Computed values

When gallium aluminum nitride (GaAlN2) [P3m1] (pressure: 3 GPa) is calculated with DFT-PBEsol, the hole mass (harmonic mean over directions) is 0.696 m_e. When Ti6Si2P [P-62m] is calculated with DFT-HSE06, the density of states within about 0.2 eV of the Fermi level is 0.280 states/eV per atom. We ran DFT (LDA) on Rb3HCl2 [P-3m1] (remark: doubtful: it includes the strain energy of another functional's geometry) and found that its formation energy is -1.48 eV per atom. We ran PET-OMat-S (machine-learned potential) on Ti6CN5 [R32] (remark: without LO-TO splitting) and found that its highest zone-center phonon is 641 cm⁻¹. When francium rubidium hydride (FrRb2H3) [P-3m1] is calculated with DFT-PBEsol, the mean electronic relative permittivity is 3.262, the long-wavelength refractive index (mean over directions) is 1.806 and the birefringence (extraordinary less ordinary index) is -0.003. We ran DFT-PBEsol on SrTaP2O8 [C2/m] (+1% biaxial strain in the (001) plane) and found that its volume is 13.6 Å³ per atom. We ran DFT-PBEsol on PtTe5 [P2/m] (+1.12% shear strain between [010] and [100]) (remark: without LO-TO splitting) and found that its highest zone-center phonon is 165 cm⁻¹. When Ta4W3Al intermetallic [Pmmm] is calculated with MACE-MPA-0 (machine-learned potential), the formation energy is -0.12 eV per atom. We ran TASK on barium tantalum oxide (Ba3Ta2O8) [R-3m] and found that its computed band gap is 6.70 eV. When MoAgNi2 intermetallic [I4/mmm] is calculated with DFT-PBEsol, the density of states within about 0.2 eV of the Fermi level is 1.077 states/eV per atom, the mean Fermi velocity is 1.994 10⁵ m/s, the shear modulus (Hill average) is 51.67 GPa, the Young's modulus (Hill average) is 143.8 GPa, the Drude plasma energy (mean over directions) is 3.222 eV and the resistivity times mean free path, ρλ (mean over directions) is 11.79 10⁻¹⁶ Ω m². When CsKYInCl6 [R3] is calculated with r2SCAN+D3(BJ) (remark: doubtful), the hole mass (harmonic mean over directions) is 1.144 m_e. We ran HSE03 on Ag2GeS3 [Cc] and found that its computed band gap is 1.40 eV. Experiment gives Ag2GeS3 (Cmc21) a band gap of 1.98 eV (optical absorption edge). When lead strontium sulfide (Pb2SrS3) [P-3m1] is calculated with DFT-r2SCAN, the hole mass (harmonic mean over directions) is 0.307 m_e, the shear modulus (Hill average) is 31.99 GPa, the Young's modulus (Hill average) is 80.69 GPa, the elastic constant C11 is 95.76 GPa and the elastic constant C12 is 30.13 GPa. We ran rSCAN on titanium ditelluride [Fd-3m] (remark: doubtful: it includes the strain energy of another functional's geometry) and found that its formation energy is -0.80 eV per atom. As measured, TiTe2 (P-3m1) has a formation enthalpy of -50.9 kcal/mol, or -0.736 eV/atom. When In5N2PAs2 [R3m] is calculated with HISS, the volume is 21.8 Å³ per atom. When YHf2Rh3 intermetallic [P4/mmm] is calculated with DFT-HSE06, the bulk modulus is 152 GPa. When B2 NiMn [Pm-3m] is calculated with DFT-HSE06, the density of states within about 0.2 eV of the Fermi level is 0.126 states/eV per atom, the spin polarisation near the Fermi level is 100 % and the largest spin moment on one atom is 4.068 μB. When silicon dioxide [P-3m1] is calculated with vdW-DF-cx (remark: without LO-TO splitting), the highest zone-center phonon is 834 cm⁻¹. In experiments on SiO2 (rutile (stishovite), P42/mnm), the highest zone-centre phonon is 967 cm⁻¹ (Raman scattering). When Y3SiC [Pm-3m] (in the Sc3SiC lattice) is calculated with MACE-MPA-0 (machine-learned potential), the lowest optical phonon at the zone centre (negative if imaginary) is 109.5 cm⁻¹. We ran DFT-r2SCAN on calcium mercury fluoride (CaHgF4) [P4/mmm] and found that its transverse speed of sound in a polycrystal is 2.208 km/s and its elastic Debye temperature is 307.2 K. We ran DFT-r2SCAN on VPd2Al intermetallic [Fm-3m] (in the VNi2Al lattice) and found that its lowest optical phonon at the zone centre (negative if imaginary) is 194.9 cm⁻¹. When SrHOCl [P63mc] is calculated with DFT-r2SCAN, the lattice constant a is 4.153 Å, the lattice constant c is 9.941 Å, the density is 3.133 g/cm³ and the mean distance to the nearest neighbour is 1.809 Å. We ran DFT (LDA) on CdMgSSe [R3m] (+0.75% equibiaxial strain in (0001)) and found that its computed band gap is 1.12 eV. When LaZnGa intermetallic [Ima2] is calculated with MACE-MPA-0 (machine-learned potential), the volume is 22.8 Å³ per atom.